{"compound": "calcium tungstate", "space_group": "P2/c", "system": "biaxially strained by -0.8% in the (100) plane", "method": "vdW-DF-cx", "theoretical VBM–CBM gap [eV]": 3.19}
{"compound": "Cs2MoOBr5", "space_group": "I4mm", "system": "on the lattice of Cs2MoOCl5", "method": "PBEsol", "theoretical VBM–CBM gap [eV]": 0.24}
{"compound": "WV2SiC4", "space_group": "P3m1", "method": "LDA", "theoretical VBM–CBM gap [eV]": 0.00}
{"compound": "Sn4CdTe5", "space_group": "I4/m", "method": "HSE06", "theoretical VBM–CBM gap [eV]": 0.00}
{"compound": "Hf2TaN", "space_group": "Cmmm", "system": "lattice fixed to that of Hf2ZrN", "method": "HISS", "theoretical VBM–CBM gap [eV]": 0.00}
{"compound": "CaSi3Ge", "space_group": "Fmm2", "method": "HSE06", "theoretical VBM–CBM gap [eV]": 0.00}
{"compound": "rhombohedral lanthanum aluminate", "space_group": "R-3c", "system": "-1.6% strain applied along the [0001] axis", "method": "HSE06", "theoretical VBM–CBM gap [eV]": 5.34, "experiment": "unstrained LaAlO3 (R-3c): band gap 5.6 eV (single crystal, optical measurement)"}
{"compound": "Co3Al2Ge2", "space_group": "Immm", "system": "-1% biaxial strain in the (100) plane", "method": "LAK", "theoretical VBM–CBM gap [eV]": 0.00}
{"compound": "TaNb2MoP4", "space_group": "Pmm2", "method": "PBEsol", "theoretical VBM–CBM gap [eV]": 0.00}
{"compound": "Y4HfZrN6", "space_group": "C2/m", "system": "(001) biaxial strain, ε∥ = -3.6%, ε⊥ = 0", "method": "AM05", "theoretical VBM–CBM gap [eV]": 0.00}
{"compound": "Ru6ZnSi", "space_group": "P4/mmm", "system": "lattice fixed to that of Fe6ZnSi", "method": "PBEsol+DMFT", "theoretical VBM–CBM gap [eV]": 0.00}
{"compound": "TiZn2Si", "space_group": "C2/m", "method": "PBEsol", "theoretical VBM–CBM gap [eV]": 0.00}
{"compound": "Li3Ga", "space_group": "Fm-3m", "system": "biaxially strained by -3.6% in the (110) plane", "method": "MVS", "theoretical VBM–CBM gap [eV]": 0.00}
{"compound": "yttrium arsenate", "space_group": "I4_1/a", "system": "lattice fixed to that of ScAsO4", "method": "GW (G₀W₀@HSE06)", "theoretical VBM–CBM gap [eV]": 8.30}
{"compound": "Cs2Ga2As2O", "space_group": "C2/m", "method": "HSE06", "theoretical VBM–CBM gap [eV]": 1.66}
{"compound": "Ca2O2Cl3", "space_group": "C2/m", "system": "-1% strain applied along the [100] axis", "method": "HSE06", "theoretical VBM–CBM gap [eV]": 0.00}
{"compound": "Cu2ThSb2", "space_group": "P-3m1", "system": "on the lattice of Na2ThSb2", "method": "HISS+SOC", "theoretical VBM–CBM gap [eV]": 0.66}
{"compound": "CuPN2", "space_group": "I-42d", "method": "DSH", "remark": "doubtful: the step to a band edge, which was taken from another method's bands, may not hold here", "theoretical VBM–CBM gap [eV]": 4.08}
{"compound": "WAuNi2", "space_group": "I-4m2", "method": "r2SCAN+rVV10", "theoretical VBM–CBM gap [eV]": 0.00}
{"compound": "TaNb3N4O4", "space_group": "Cm", "method": "r2SCAN", "theoretical VBM–CBM gap [eV]": 2.12}
{"compound": "MgLu2C2", "space_group": "P-3m1", "method": "r2SCAN", "theoretical VBM–CBM gap [eV]": 0.00}
{"compound": "MgZnCdSeTe2", "space_group": "C2", "method": "r2SCAN+D3(BJ)", "theoretical VBM–CBM gap [eV]": 1.65}
{"compound": "BaLuTe2", "space_group": "P4/mmm", "method": "WC", "theoretical VBM–CBM gap [eV]": 0.00}
{"compound": "MgLa2TiO6", "space_group": "C2/m", "method": "HSE06", "theoretical VBM–CBM gap [eV]": 4.98}
{"compound": "Ga3AlN4", "space_group": "Pmm2", "method": "M06-SX", "theoretical VBM–CBM gap [eV]": 3.99, "experiment": "Al0.25Ga0.75N (alloy): optical gap 4.2 eV (film, nanostructure, 10 K, approximate absorption edge, waveguide layer in GaN quantum dot heterostructure, photoluminescence excitation)"}
{"compound": "AgLiCu2Br4", "space_group": "I222", "system": "on the lattice of KLiCu2Br4", "method": "HSE06", "theoretical VBM–CBM gap [eV]": 2.03}
{"compound": "BaSnWO6", "space_group": "P312", "method": "LDA", "theoretical VBM–CBM gap [eV]": 2.33}
{"compound": "CaCuGe", "space_group": "P-6m2", "method": "mBEEF", "remark": "doubtful: it relaxed to a cell whose proportions differ from the given one's by over 8%", "theoretical VBM–CBM gap [eV]": 0.00}
{"compound": "Na4Be4AsP3", "space_group": "Imm2", "method": "HSE12", "theoretical VBM–CBM gap [eV]": 2.20}
{"compound": "CaZn3SeTe3", "space_group": "R3m", "system": "(0001) biaxial strain, ε∥ = +1.6%, ε⊥ = 0", "method": "PBEsol+D3(BJ)", "theoretical VBM–CBM gap [eV]": 1.11}
{"compound": "D022 VNi3", "system": "+1.6% strain applied along the [001] axis", "method": "HSE06", "theoretical VBM–CBM gap [eV]": 0.00}
{"compound": "CdAsP", "space_group": "C2", "method": "r2SCAN", "theoretical VBM–CBM gap [eV]": 0.85}